Simulation summary

## Mn3B4 (Immm)
v2-sregTM results
calculated band gap: 0.0 eV
measured: band gap 0 eV (metallic, no gap)

## tetragonal ZnSnBi2 (I-42d, #122)
DFT-r2SCAN results
volume: 35 Å³/atom

## RbNaTa2O6 (Amm2), on the lattice of KNaTa2O6
DFT-PBEsol results
mean distance to the nearest neighbour: 2.137 Å
mean distance from the Rb site to its 12 nearest neighbours: 2.841 Å

## rhombohedral CsIn4I5 (R-3m, #166)
DFT-HSE06 results
calculated smallest direct gap: 2.249 eV
hole mass (harmonic mean over directions): 0.572 m_e
shear modulus (Hill average): 5.40 GPa
Young's modulus (Hill average): 14.20 GPa
elastic constant C11: 19.57 GPa
elastic constant C12: 7.66 GPa

## Zr2S3Se (C2/m)
PET-MAD-S 1.6+D3(BJ) (machine-learned potential) results
remark: without LO-TO splitting
top optical phonon: 328 cm-1

## scheelite-type CaMoO4
DFT-r2SCAN results
volume: 13 Å³/atom
measured: volume 12.99 Å³/atom (298 K, diffraction)

## orthorhombic ZrNiAs (Cmcm, #63), biaxially strained by +1.6% in the (001) plane
rev-vdW-DF2 results
calculated band gap: 0.0 eV

## rhombohedral ordered Li0.5K0.5PbCl3 (R3, #146), cell parameters taken from LiAgPb2Cl6
DFT-HSE06 results
calculated smallest direct gap: 4.707 eV
median energy of the optical transitions: 7.807 eV

## corundum-type V2O3 (R-3c, #167), under 6 GPa
DFT-r2SCAN results
calculated band gap: 0.0 eV
measured: V2O3 (monoclinic, C2/c) at ambient pressure: optical gap 0.66 eV (low-temperature insulating phase)

## monoclinic Cs6H4ClF (C2/m, #12)
PET-MAD-S 1.6 (machine-learned potential) results
bulk modulus: 11 GPa

## rhombohedral MgPb3S4 (R-3m, #166)
PET-OMAD-S (machine-learned potential) results
shear modulus (Hill average): 26.25 GPa
Young's modulus (Hill average): 68.46 GPa
elastic constant C11: 84.48 GPa
elastic constant C12: 36.00 GPa
elastic constant C13: 48.72 GPa
elastic constant C33: 91.05 GPa

## tetragonal RhNi4 (I4/mmm, #139), biaxially strained by -1% in the (001) plane
PBEsol+DMFT results
largest lasting moment of a d shell in the paramagnet: 0.321 μB
largest instantaneous moment of a d shell: 1.269 μB
mass enhancement of the quasiparticles: 2.033

## orthorhombic Pt5Cu (Cmmm, #65), cell parameters taken from Pt5Au
DFT-r2SCAN results
mean distance to the nearest neighbour: 2.765 Å
mean distance from the Cu site to its 12 nearest neighbours: 2.789 Å

## HfTi2VO8 (C222), +0.8% biaxial strain in the (100) plane
DFT-PBEsol results
net moment: 0.1 μB/atom

## hexagonal CaAuBi (P63/mmc, #194), under 2 GPa
BEEF-vdW results
calculated band gap: 0.0 eV

## trigonal Hf2ZrSe3Te3 (P3m1, #156)
r2SCAN+D3(BJ) results
volume: 28 Å³/atom

## rhombohedral ordered In0.25Al0.75As0.25Sb0.75 (R3m, #160)
LAK results
calculated smallest direct gap: 1.052 eV

## orthorhombic Ba2CoCuN2 (Pmmm, #47)
vdW-DF2 results
net moment: 0.0 μB/atom

## monoclinic C5H4N2O2 (P21/m, #11), under 1 GPa
HISS results
mean electron mass: 2.38 m_e

## tetragonal ordered Hf0.25Zr0.75S2 (P-4m2, #115)
DFT-PBEsol results
remark: doubtful
hole mass (harmonic mean over directions): 0.346 m_e

## trigonal SrTiV2O8 (P-3m1, #164), biaxially strained by +3.6% in the (11-20) plane
DFT-r2SCAN results
mean electron mass: 1.09 m_e

## monoclinic Ga4Al2P3As3 (Pm, #6), under uniaxial strain of +1.2% in the [100] direction
PBEsol+D3(BJ) results
mean electron mass: 0.20 m_e

## hexagonal NbCo2 (P63/mmc, #194), biaxially strained by +0.8% in the (0001) plane
DFT-r2SCAN results
net moment: 1.0 μB/atom

## CaBi2O4 (Fd-3m)
DFT-r2SCAN results
shear modulus (Hill average): 32.11 GPa
Young's modulus (Hill average): 87.50 GPa
elastic constant C11: 139.2 GPa
elastic constant C12: 89.74 GPa
elastic constant C44: 38.26 GPa